C4H3N3 (Pc): theory against experiment

Volume. Experiment gives 10.74 Å³/atom (158 K, diffraction). Calculations give 10.37 Å³/atom with r2SCAN+D3(BJ), 10.49 Å³/atom with r2SCAN+D3(BJ)-ATM, 10.2 Å³/atom with r2SCAN+rVV10, 10.86 Å³/atom with HSE06+D3(BJ), 11.01 Å³/atom with PET-OMat-S+D3(BJ) (machine-learned potential), 10.39 Å³/atom with rVV10, 10.44 Å³/atom with r2SCAN+D4, 10.88 Å³/atom with HSE06+D3 and 9.684 Å³/atom with DFT (LDA).